When AlBAs₂ in P4̄m2 ((001) in-plane biaxial strain of +1%) is calculated with AM05, the cell volume per atom is 18.3 Å³ per atom.
When V₂Sn in I4/mmm is calculated with r²SCAN-L, the cell volume per atom is 15.8 Å³ per atom.
We ran vdW-DF2 on ordered CaHg₀.₅Zn₀.₅S₂ in R3m and found that its cell volume per atom is 28.1 Å³ per atom.
We ran HSE06 hybrid DFT on VTa₃CN₃ in P3m1 and found that its cell volume per atom is 10.3 Å³ per atom.
When SiBr₄ in I4̄2m (pressure: 1 GPa) is calculated with HSE06+D3, the cell volume per atom is 32.4 Å³ per atom. Experiment gives SiBr4 (P21/c) at ambient pressure a volume of 33.91 Å³/atom (147 K, diffraction).
When ordered KMg₀.₅Cd₀.₅P in P4̄m2 is calculated with PET-OMAD-S (machine-learned potential), the cell volume per atom is 24.6 Å³ per atom.
When MnRh₂Al₃ in P4/mmm ((001) in-plane biaxial strain of -0.75%) is calculated with SevenNet-0 (machine-learned potential), the cell volume per atom is 13.4 Å³ per atom.
When ordered CsAu₃Se₁.₅S₀.₅ in Cm is calculated with GGA-PBEsol, the cell volume per atom is 29.4 Å³ per atom.
We ran PET-MAD-S 1.6+D3(BJ) (machine-learned potential) on InGa₂Al₃Sb₆ in P3m1 and found that its cell volume per atom is 29.7 Å³ per atom.
We ran MS1 on V₂MoCr in F4̄3m and found that its cell volume per atom is 13.2 Å³ per atom.
We ran r2SCAN meta-GGA on Cu₂ZnPbS₄ in I4̄ and found that its cell volume per atom is 20.6 Å³ per atom.
When KH4WNS4 in I-4 is calculated with HSE06+D3, the cell volume per atom is 20.2 Å³ per atom.
We ran WC on MgTa₂O₆ in Imm2 and found that its cell volume per atom is 12.1 Å³ per atom. Measurements on MgTa2O6 (P42/mnm) find a volume of 11.38 Å³/atom (diffraction).
We ran HISS on Au₂Ni₄In₂BC in I4/mmm and found that its cell volume per atom is 13.1 Å³ per atom.
We ran HISS on ordered In₀.₂₅Al₀.₇₅Sb in Pmm2 and found that its cell volume per atom is 30.2 Å³ per atom.
We ran HISS on Hf2GaN in P63/mmc and found that its cell volume per atom is 15.3 Å³ per atom.
When Ta₂Nb₇ in C2/m ((100) in-plane biaxial strain of +2%) is calculated with r2SCAN meta-GGA, the cell volume per atom is 18.2 Å³ per atom.
We ran GGA-PBEsol on ordered Sr₀.₅Ca₀.₅O in P4/nmm (4/4 superlattice) and found that its cell volume per atom is 15.3 Å³ per atom.
We ran DFT-LDA on Cs2NaInH6 in Fm-3m and found that its cell volume per atom is 15.8 Å³ per atom.
We ran optB88-vdW on TiNbPd₂ in P4/mmm and found that its cell volume per atom is 16.0 Å³ per atom.
When Al₂CO in R3̄m is calculated with PET-OMat-S (machine-learned potential), the cell volume per atom is 10.2 Å³ per atom.
When Al2AsBi in I-42d is calculated with DFT-LDA, the cell volume per atom is 26.2 Å³ per atom.
We ran r²SCAN+D3(BJ)-ATM on Ga₂Se₃ in Cmc2₁ and found that its cell volume per atom is 23.4 Å³ per atom. Experiment gives Ga2Se3 (Cc) a volume of 24.56 Å³/atom (diffraction).
When SnSi₂ in I4₁/amd ((001) in-plane biaxial strain of -0.75%) is calculated with r2SCAN meta-GGA, the cell volume per atom is 24.4 Å³ per atom.